Calculations on SiGe (P3m1) with MACE-MPA-0 (machine-learned potential) yield an average volume per atom of 22 Å³/atom.
With r2SCAN+rVV10, we obtain for rubidium iron bromide (RbFeBr<sub>4</sub>) (P4/mmm, no. 123) a net magnetization of 0.0 μB per atom.
With r2SCAN, we obtain for ZnGeN<sub>2</sub> (zinc germanium nitride) (Ima2, no. 46) (at 5 GPa) a lattice parameter a of 5.480 Å, a b-axis lattice constant of 7.083 Å, a unit-cell parameter c of 5.214 Å, a calculated density of 5.449 g cm⁻³, an average nearest-neighbor distance ⟨d<sub>NN</sub>⟩ of 1.840 Å and a shortest Zn–neighbor distance in the first coordination shell of 1.915 Å.
With r2SCAN, we obtain for 2H-cuprous aluminate (-2.4% biaxial strain in the (0001) plane) (remark: without LO-TO splitting) a highest phonon wavenumber at q = 0 (without LO–TO splitting) of 894 cm⁻¹. In experiments on unstrained CuAlO2 (delafossite, R-3m), the highest zone-centre phonon is 767 cm⁻¹ (powder, Raman spectroscopy).
Calculations on ZrN (zirconium mononitride) (Fm-3m, no. 225) (on the lattice of TiN) with PBE yield an electronic DOS in a window of about ±0.2 eV centered on the Fermi energy of 0.264 states/eV per atom and an average electron speed at the Fermi level of 12.01 10⁵ m/s.
Calculations on barium tantalum iridium oxide (Ba<sub>2</sub>TaIrO<sub>6</sub>) (P4/mmm, no. 123) (+3% biaxial strain in the (001) plane) with PBEsol yield an average volume per atom of 14 Å³/atom.
Calculations on PbFCl-type bismuth oxide bromide (+1.6% biaxial strain in the (001) plane) with PBE+D3(BJ) yield a hole effective mass (harmonic mean over directions) of 1.186 m_0, a strain energy of 4.280 meV per atom and a mean biaxial stress (tension positive) of 2.042 GPa.
Calculations on fluorite cadmium(II) fluoride with PBEsol+U yield a theoretical direct gap E<sub>g</sub>,dir of 3.293 eV. Experimentally, it has a smallest direct gap of 8.7 eV.
With PBE, we obtain for B2 RuGa (Pm-3m) an average volume per atom of 14 Å³/atom. When it is measured, the volume is 13.64 Å³/atom (diffraction).
With GW (G0W0@PBE), we obtain for elpasolite Rb<sub>2</sub>NaYF<sub>6</sub> (Fm-3m, no. 225) a theoretical band gap of 10.0 eV.
Calculations on In<sub>3</sub>Al<sub>3</sub>N<sub>5</sub>P (P3m1, no. 156) (+0.8% biaxial strain in the (0001) plane) with LDA yield an electronic DOS in a window of about ±0.4 eV centered on the Fermi energy of 0.105 states/eV per atom.
Calculations on SnGe<sub>3</sub>Te<sub>4</sub> (Pm, no. 6) with PBE (remark: doubtful: it includes the strain energy of another functional's geometry) yield a ΔH<sub>f</sub> of -0.1 eV/atom.
Calculations on niobium molybdenum nitride (NbMoN<sub>2</sub>) (P-3m1, no. 164) with PET-MAD-S 1.6 (machine-learned potential) yield a single-crystal elastic constant C44 of 263.8 GPa, a Poisson's ratio ν<sub>H</sub> in the Hill approximation of 0.234, an isotropic aggregate V<sub>P</sub> of 8.037 km s⁻¹, a polycrystalline shear wave velocity of 4.735 km s⁻¹ and a Debye temperature (elastic) of 715.2 K.
Calculations on CdZn3S3Se (Cm) (+1.6% biaxial strain in the (001) plane) with PET-MAD-S 1.6 (machine-learned potential) yield an average volume per atom of 22 Å³/atom.
With PBEsol, we obtain for the Ta-Cu compound TaCu (Pm-3m, no. 221) (remark: doubtful: it includes the strain energy of another functional's geometry) a total energy with respect to the P63/mmc structure of -408.7 meV per atom.
With PBEsol, we obtain for In2TaVO8 (Amm2) (+2.4% uniaxial strain along [010]) an average volume per atom of 14 Å³/atom.
With PBEsol, we obtain for Sn<sub>3</sub>GeSi<sub>3</sub> (Cm, no. 8) (+0.75% shear strain between [001] and [010]) a theoretical band gap of 0.0 eV.
Calculations on scandium indium nitride (Sc<sub>5</sub>In<sub>2</sub>N<sub>7</sub>) (I4/mmm, no. 139) (+1% biaxial strain in the (110) plane) with PBE yield a lattice parameter a of 3.234 Å, a unit-cell parameter c of 32.56 Å, a calculated density of 5.389 g cm⁻³, an average nearest-neighbor distance ⟨d<sub>NN</sub>⟩ of 2.256 Å, a shortest In–neighbor distance in the first coordination shell of 2.268 Å and a maximum first-shell In–neighbour separation r<sub>max</sub> of 2.402 Å.
Calculations on the Mn-Co-Ni compound MnCo<sub>2</sub>Ni (Pmma, no. 51) (+2% uniaxial strain along [010]) with PET-OMat-S (machine-learned potential) yield an average volume per atom of 11 Å³/atom.
Calculations on LaPb2TaO6 (Pmm2) with RPBE (remark: doubtful) yield a hole effective mass (harmonic mean over directions) of 0.982 m_0.
With PBE, we obtain for KI (potassium iodide) (Fm-3m, no. 225) a Poisson's ratio ν<sub>H</sub> in the Hill approximation of 0.263, an isotropic aggregate V<sub>P</sub> of 2.519 km s⁻¹, a polycrystalline shear wave velocity of 1.429 km s⁻¹ and a Debye temperature (elastic) of 131.7 K. Experiment gives it a Poisson's ratio of 0.29 (polycrystal, 298 K), a longitudinal speed of sound of 2.623 km/s, a transverse speed of sound of 1.382 km/s (rock salt, single crystal, 295 K, Hill average of single-crystal constants, ultrasonic pulse) and a Debye temperature of 131 K (NaCl structure, 298 K, from elastic constants).
Calculations on the K-Ni-Sn compound K<sub>2</sub>Ni<sub>5</sub>Sn<sub>3</sub> (I4/mmm, no. 139) with PBE yield a maximum site-projected spin moment of 0.000 μ_B.
Calculations on ReMo2WSe8 (Pmm2, No. 25) (+2% equibiaxial strain in (010)) with PBE+D3(BJ) yield an average volume per atom of 20 Å³/atom.
Calculations on Mg<sub>4</sub>SSe<sub>3</sub> (Pm, no. 6) (-2.4% uniaxial strain along [001]) with HSE06@PBE yield a theoretical band gap of 3.7 eV.
Calculations on the Nb-Mg compound NbMg (Pm-3m, no. 221) with PBEsol yield an average volume per atom of 18 Å³/atom.
Calculations on L10 NiFe (P4/mmm, no. 123) (+0.5% biaxial strain in the (001) plane) with PBE yield a strain perpendicular to the (001) plane of -0.498 %.
Calculations on V3Al2N (P4132) (+3% biaxial strain in the (001) plane) with revPBE yield an electronic DOS in a window of about ±0.4 eV centered on the Fermi energy of 0.652 states/eV per atom.
With PBEsol, we obtain for Li2ZrTeO6 (R3) a ΔH<sub>f</sub> of -2.1 eV/atom.
With PBE, we obtain for Ba2ZrTiO6 (P4/mmm) (-1% biaxial strain in the (110) plane) an average volume per atom of 14 Å³/atom.
Calculations on Y<sub>2</sub>Bi<sub>2</sub>PCl (P3m1, no. 156) with r2SCAN+rVV10 yield an electronic DOS in a window of about ±0.4 eV centered on the Fermi energy of 0.627 states/eV per atom.
Calculations on potassium gadolinium chromium oxide (KGdCr<sub>2</sub>O<sub>6</sub>) (P4/mmm, no. 123) with PBE yield an average volume per atom of 11 Å³/atom.
With rev-vdW-DF2, we obtain for 2H-WSSe (P63mc) (+1% biaxial strain in the (0001) plane) a strain energy of 2.882 meV per atom and a mean biaxial stress (tension positive) of 2.479 GPa.